DFT results

SOGGA gives Ru<sub>2</sub>MoNb<sub>3</sub> in Cmmm, orthorhombic (+0.75% (001) biaxial strain) a computed band gap of 0.00 eV.
r2SCAN gives Ga<sub>2</sub>InP<sub>2</sub>Sb in Cm, monoclinic a lowest ω<sub>opt</sub>(Γ) (< 0 if imaginary) of 65.98 cm^-1, an average lattice thermal conductivity at 300 K of 24.44 W m⁻¹ K⁻¹ and an average lattice thermal conductivity of the isotopically pure crystal at 300 K of 24.97 W m⁻¹ K⁻¹.
HSE06 gives PdCa<sub>5</sub> in P-62m, hexagonal a computed band gap of 0.00 eV.
r2SCAN gives orthorhombic KCN in Pmmn, orthorhombic (shear strain of +6.75% between the [001] and [100] directions) a strain energy E<sub>s</sub> of 1.564 meV per atom and a shear stress of 0.377 GPa.
PET-MAD-S 1.6 (machine-learned potential) gives RhZrLiGe in F-43m, cubic a lowest ω<sub>opt</sub>(Γ) (< 0 if imaginary) of 153.1 cm^-1.
PBEsol on HSE06 bands + SOC predicts that Ge<sub>3</sub>Si<sub>5</sub> in P-4m2, tetragonal has an electron mobility averaged over all directions at 300 K of 843.7 cm² V⁻¹ s⁻¹, an in-plane (basal) electron mobility at 300 K of 977.6 cm² V⁻¹ s⁻¹, a c-axis electron mobility at 300 K of 576.0 cm² V⁻¹ s⁻¹, an average electron mobility in the strained plane at 300 K of 776.8 cm² V⁻¹ s⁻¹ and a μ<sub>n</sub> (300 K, normal to strain plane) of 977.6 cm² V⁻¹ s⁻¹.
DD-r²SCANH predicts that vacancy-ordered double perovskite PtRb<sub>2</sub>Cl<sub>6</sub> has a computed band gap of 4.93 eV.
vdW-DF3-opt2 gives Sc<sub>2</sub>Ba<sub>2</sub>P<sub>2</sub>O in I4/mmm, tetragonal a density of states N(E) averaged over approximately E<sub>F</sub> ± 0.2 eV of 0.660 states/eV per atom.
HSE06 predicts that V<sub>2</sub>NAs in P6<sub>3</sub>/mmc, hexagonal (remark: without LO-TO splitting) has a highest Γ-point phonon frequency of 591 cm^-1.
AM05 predicts that SnZnLi<sub>2</sub>STe<sub>3</sub> in Cm, monoclinic has a conduction-band effective mass of 0.24 m_0.
LAK predicts that NiCuYB<sub>2</sub>C in I-4m2, tetragonal has a computed band gap of 0.00 eV.
In experiments on RuDyAsO (Pmmn), the ordered moment is 7.6 μB (for Dy, give or take 0.1, at 1.5 K, by neutron diffraction, on a polycrystal). HSE06 gives RuDyAsO in P4/nmm, tetragonal (lattice fixed to that of LaRuAsO) a density of states N(E) averaged over approximately E<sub>F</sub> ± 0.2 eV of 0.164 states/eV per atom, a spin polarization near E<sub>F</sub> of -1.72 % and a largest single-site spin moment (m<sub>max</sub>) of 4.945 μ_B.
In the lab, unstrained P (yellow (white) phosphorus, I-43m) shows a density of 1.82 g/cm³ (293 K). r²SCAN+D3(BJ) predicts that P in Amm2, orthorhombic (-2% (001) biaxial strain) has a unit cell dimension a of 3.176 Å, a cell parameter along the b axis of 9.740 Å, a length of lattice vector c of 7.968 Å, a D<sub>calc</sub> of 2.504 g/cm^3, an avg. NN distance r<sub>NN</sub> of 2.152 Å and a min. P–1NN distance of 2.118 Å.
LDA (VWN) predicts that Cs2HgPo2 in C2/m has a conduction-band effective mass of 0.24 m_0.
r²SCAN+D3(BJ) predicts that SnPtTe<sub>3</sub>S in P3m1, trigonal (ε_[11-20] = +1%, uniaxial) has a lowest ω<sub>opt</sub>(Γ) (< 0 if imaginary) of 27.19 cm^-1.
LAK predicts that HfAuIn in F-43m has a volume per atom of 23.0 Å^3/atom.
HSE06 predicts that PtCsRbC<sub>2</sub> in P3m1, trigonal has a computed band gap of 1.95 eV.
rMGGAC predicts that Al<sub>2</sub>CTe in I-42d, tetragonal has a computed band gap of 1.39 eV.
HSE06 predicts that NiPdF<sub>6</sub> in R-3, rhombohedral (shear strain of +2.25% between the [0001] and [11-20] directions) (remark: without LO-TO splitting) has a highest Γ-point phonon frequency of 604 cm^-1.
WC predicts that BiAgF<sub>4</sub> in I4<sub>1</sub>/amd, tetragonal has a computed band gap of 2.97 eV.
PBEsol gives SnZn<sub>2</sub>CuSr in Imm2, orthorhombic a density of states N(E) averaged over approximately E<sub>F</sub> ± 0.2 eV of 0.459 states/eV per atom, a G<sub>Hill</sub> of 30.63 GPa, an isotropic Young's modulus in the Voigt–Reuss–Hill (VRH) scheme of 78.95 GPa, a direction-averaged Drude plasma frequency of 5.653 eV, a direction-averaged resistivity scaling figure of merit (ρ<sub>0λ</sub>) of 11.91 10⁻¹⁶ Ω m² and a Hill-averaged Poisson ratio of 0.289.
Measurements on CoB (Pnma) find a band gap of 0 eV (a metal, no gap). HSE12s gives CoB in P63/mmc a computed band gap of 0.00 eV.
PBEsol0 predicts that GaMnInF<sub>6</sub> in P312, trigonal ((0001)-plane biaxial strain: +3%, cell clamped out of plane) has a net spin moment of 0.56 Bohr magnetons per atom.
HSE06 gives AlZn<sub>3</sub> in P6<sub>3</sub>/mmc, hexagonal a computed band gap of 0.00 eV.